Q: What does r²SCAN+U give for FeNbBr6 (P1)?
A: The net magnetization is 0.38 μB/atom.

Q: What does DFT-r2SCAN give for NbO2 (P21/c)?
A: The density is 5.90 g cm⁻³, the formation energy with respect to competing phases is -22 meV per atom and the crystal binding energy relative to isolated atoms is 6.83 eV atom⁻¹.
Experiment gives NbO2 (tetragonal, I41/a) a density of 5.9 g/cm³ (theoretical density) and a cohesive energy of 6.9272 eV per atom (0 K).

Q: What does DFT-r2SCAN give for DySI (No. 59) (remark: 4f levels left out)?
A: The calculated Eg^dir is 3.13 eV.

Q: What does DFT-r2SCAN give for YPaO4 (P4/mmm)?
A: The density is 8.27 g cm⁻³, the formation energy with respect to competing phases is -155 meV per atom and the crystal binding energy relative to isolated atoms is 7.66 eV atom⁻¹.

Task: estimate the DFT-PBE result for LiZnMn₂Se₄ (No. 82).
Answer: enthalpy of formation -0.60 eV atom⁻¹

Q: What does r²SCAN+rVV10 give for YIr2Si2 (P4/nmm)?
A: The enthalpy of formation is -1.14 eV atom⁻¹.

Q: What does r²SCAN+U fit to orders, Monte Carlo give for VTcBr₄Cl₂ (No. 5)?
A: The Néel temperature from energy mapping is 58 K.

Q: What does DFT-r2SCAN give for W₂Ni₃B (No. 194)?
A: The net magnetization is 0.25 μB/atom.

Task: estimate the DFT-r2SCAN result for MgTa2H4 (C2/m).
Answer: density 9.97 g cm⁻³, crystal binding energy relative to isolated atoms 4.07 eV atom⁻¹ and electronic DOS g(EF) 0.146 per eV per atom

Task: estimate the DFT-PBE result for C15 TiCo2 (Fd-3m).
Answer: cell volume per atom 12.3 A^3/atom
In the lab, TiCo2 (Fd-3m) shows a volume of 12.55 Å³/atom (diffraction).

Task: estimate the DFT-r2SCAN result for Li₃LuBi₂ (No. 164).
Answer: density 7.70 g cm⁻³, formation energy with respect to competing phases -9 meV per atom, crystal binding energy relative to isolated atoms 3.00 eV atom⁻¹ and electronic DOS g(EF) 0.013 per eV per atom

Task: estimate the r²SCAN+U result for LiWF₄ (No. 65).
Answer: density 6.10 g cm⁻³ and formation energy with respect to competing phases 73 meV per atom

Task: estimate the DFT-r2SCAN result for LiNb₃O₂N₂ (No. 194).
Answer: compression modulus 224 GPa

Task: estimate the G0W0@r²SCAN result for RbPH₂ (No. 11).
Answer: offset of the lowest direct bandgap above the fundamental bandgap in one-shot GW before excitonic corrections 0.00 eV

Q: What does DFT-PBE give for CeScS₂ (No. 166)?
A: The net magnetization is 0.00 μB/atom.

Task: estimate the r²SCAN+U result for cubic spinel CdCr₂O₄.
Answer: maximum magnetic moment on an individual atom 2.50 Bohr magnetons, saturation magnetisation μ_0M_s 0.87 T and magnetic energy difference ΔE = E_other − EFM (lowest-energy other order) 2 meV per magnetic atom